DFT results

Crystal; Space group; System; Theory; Result; measured
trigonal BeSrSbH (11-20) surface; P3m1; 4.2 Å slab; DFT (r2SCAN); electron affinity 2.74 eV; -
tetragonal Cu2YbSi2 (100) surface; I4/mmm; 5.9 Å slab; DFT (r2SCAN); computed energy band gap 0.00 eV; bulk Cu2YbSi2 (I4/mmm): band gap 0 eV (a metal, no gap)
Y2TaNbSi2; P-4m2; -; r²SCAN+D3(BJ)+SOC; DOS near E_F (about ±0.4 eV) 0.728 states/eV per atom; -
trigonal Ga6Ni2Co; P-3m1; point defect Au_Ni, 1-in-8 replacement; MS1; DOS near E_F (about ±0.4 eV) 0.493 states/eV per atom; -
monoclinic Mg2Si3O8 (110) surface; C2/m; 14.2 Å slab; r²SCAN-L; valence band maximum below the vacuum level 7.26 eV; -
TiMnCu4In2; P4/mmm; -; DFT-PBEsol; "DOS near E_F (about ±0.4 eV) 0.424 states/eV per atom; degree of spin polarisation around E_F 4.96 %; highest spin moment of any atom 3.684 Bohr magnetons"; -
Pt2CoO6; -; (10-10)-oriented film, around 13 Å in thickness, indices relative to the ordered structure's axes, outermost O exchanged for Se; DFT-PBEsol; "avg. NN distance r_NN 2.003 Å; out-of-plane distance between the outermost atoms 15.24 Å; first-neighbor distance from a substitutional site to the film's host atoms 2.373 Å"; -
tetragonal BiCa4Te2Br; I4/mmm; point defect Se_Te, 1-in-10 replacement; hybrid DFT (HSE06); "computed largest E_g near the Fermi energy 1.854 eV; computed electronic gap between occupied and empty levels 1.854 eV"; -
hexagonal Ni12Y2P7; P-6; point defect Cl_P (3-fold site), 1-in-14 replacement; r²SCAN+rVV10; substitution energy E_sub 1.16 eV; -
monoclinic InCuY4 (100) surface; P21/m; 10.4 Å slab; DFT (r2SCAN); "avg. NN distance r_NN 2.933 Å; film thickness measured between the outermost atomic centers 8.909 Å; separation of the closest pair of atoms 2.809 Å"; -
MnP-type IrSi; Pnma; (010) surface, 9.7 Å film; rVV10; workfunction 5.02 eV; IrSi (Pnma): work function 5.08 eV (photoemission in UHV)
monoclinic Zn3Cd3S4Se2 (100) surface; C2; 18.1 Å slab; hybrid DFT (HSE06); surface energy γ 0.35 J m⁻²; -
double perovskite IrZnLa2O6; -; -; DFT-PBEsol; atomic volume 12.4 Å^3/atom; -
monoclinic TlSrO2Br (001) surface; P21/m; 16.4 Å slab; hybrid DFT (HSE06); valence band maximum below the vacuum level 6.12 eV; -
monoclinic BiGa2In6 (010) surface; C2/m; 9.4 Å slab; hybrid DFT (HSE06); workfunction 3.98 eV; -
InTe; Fm-3m; Ag substituting for In, 1 in 16; DFT (r2SCAN); "a 6.204 Å; ⟨d⟩ from the doped site to its 6 NNs 3.047 Å; per-atom volume change ΔV/V_0 -1.283 %"; -